Task: estimate the LDA result for L21 Fe<sub>2</sub>MnSi (ε_[111] = +2%, uniaxial).
Answer: DOS near E<sub>F</sub> (about ±0.2 eV) 0.979 states/eV per atom, mean carrier speed at the Fermi energy 1.373 10⁵ m/s, spin polarisation in the vicinity of the Fermi level 97.51 % and maximum atom-resolved spin moment 2.764 μ_B

Task: estimate the optB88-vdW result for hexagonal MoSeTe in #187 (ordered, space group P-6m2, 7% unlike pairs).
Answer: calculated E<sub>g</sub> 0.31 eV

Experimentally, unstrained InP (F-43m) has a volume of 25.27 Å³/atom (diffraction).
Q: What does PET-OMat-S (machine-learned potential) give for ZB InP (ε_[110] = -0.75%, uniaxial)?
A: The average volume per atom is 26.4 Å^3/atom.

Q: What does GGA-PBEsol give for rhombohedral AgNaClBr in #160?
A: The B<sub>0</sub> is 34 GPa.

Q: What does r²SCAN give for tetragonal TbAs in #139?
A: The magnetization M is 0.00 μ_B/atom.

Task: estimate the r²SCAN result for CsRbSnBrI5 in Imm2.
Answer: D<sub>calc</sub> 4.412 g/cc, average nearest-neighbor distance ⟨d<sub>NN</sub>⟩ 3.097 Å, length of lattice vector a 8.265 Å, length of lattice vector b 8.302 Å, unit-cell edge length c 11.54 Å and mean radius of the first coordination shell around the bromine site 2.646 Å

Experiment gives unstrained SiO2 (P42/mnm) an optical gap of 8.75 eV (single crystal, 290 K, optical absorption threshold).
Task: estimate the PBE0 result for orthorhombic SiO<sub>2</sub> in #33 (ε_[001] = -2.25%, uniaxial).
Answer: calculated E<sub>g</sub>^dir 8.281 eV

Task: estimate the PBE+D3(BJ) result for Zn3SeTe2 in P3m1.
Answer: lowest zone-center optical phonon frequency (negative if imaginary) 36.06 cm^-1